First-principles data

formula; space group; case; expt.; theory; remark; result
AgIn₃Sb₂Te₂; #115; -; -; HSE06; -; "calculated smallest direct gap 0.45 eV; calculated band gap with SOC 0.22 eV"
Zr5In4Al; P4/mmm; (105) surface; -; r²SCAN; -; WF 4.13 eV
In2GeTe4; I-4; -; -; r2SCAN+rVV10; without LO-TO splitting; highest optical phonon frequency at Γ 170 cm⁻¹
Na3Co2SbO6; C2/m; -; -; r2SCAN+U+rVV10; -; formation enthalpy -1.72 eV/atom
PrZnSbO; #129; -; -; r²SCAN; 4f levels left out; calculated energy band gap 0.38 eV
Magnéli phase V₆O₁₁; -; -; -; Meep, on r2SCAN; -; "wire-grid polarizer extinction ratio at 365 nm 8.1 dB; optical transmission through the wire-grid polarizer (WGP) at 365 nm 81 %"
Bi3AsSe3; R3m; -; -; r²SCAN; -; cell volume per atom 29.7 Å³ per atom
CaCN₂ (calcium carbodiimide); #166; -; -; r2SCANh; -; calculated energy band gap 4.67 eV
Cs₂Te (dicesium telluride); #62; -; formation enthalpy -363 kJ/mol (at 298.15 K, by solution calorimetry); HSE06+D3; -; formation enthalpy -1.21 eV/atom
Co2CrGa; Fm-3m; -; -; r²SCAN; -; formation enthalpy -0.06 eV/atom
ZrCuSn; #62; -; -; r²SCAN; -; "rigidity modulus 57 GPa; Young's modulus 149 GPa"
AsO₂ (arsenic dioxide); #62; -; -; HSE06+D3; -; "calculated smallest direct gap 5.85 eV; volumetric mass density 4.42 g/cm^3; energy relative to competing phases -4 meV atom⁻¹"
ScInSe₃; #36; -; -; r2SCAN+rVV10; -; "lattice thermal conductivity along the a axis at 300 K from the Boltzmann transport equation with r2SCAN 6.19 W/m·K; b-axis lattice thermal conductivity at 300 K from the Boltzmann transport equation with r2SCAN 0.94 W/m·K; κL along c at 300 K (r2SCAN-BTE) 4.66 W/m·K; phonon mean free path at 50% cumulative lattice thermal conductivity at 300 K (BTE, r2SCAN) 61.5 nm; isotropic average of the lattice thermal conductivity tensor at 300 K without isotopic disorder (phonon Boltzmann equation, r2SCAN meta-GGA) 3.98 W/m·K; four-phonon scattering rate of heat-carrying phonons normalized to their total rate at 300 K (Boltzmann equation, r2SCAN functional) 11.1 %"
monoclinic trirutile CrTa₂O₆; -; -; -; r2SCAN+U; -; "rigidity modulus 82 GPa; Young's modulus 212 GPa"
Ca₃Ga₄O₉; #35; -; -; the Bethe-Salpeter equation (on r2SCAN's bands); -; "BSE binding energy of the lowest singlet exciton 0.437 eV; polarization-maximized oscillator strength of the lowest bright excitonic transition 1.0 per nm³; total oscillator strength f_tot of the first bright exciton 0.34 per nm³; energy of the first non-dark singlet exciton relative to the lowest singlet 0.000 meV; energy separation from S1 to the first bright excitonic state 0.000 meV"
SmRh; #221; -; -; r²SCAN; 4f moments left out; magnetic moment 0.00 μB per atom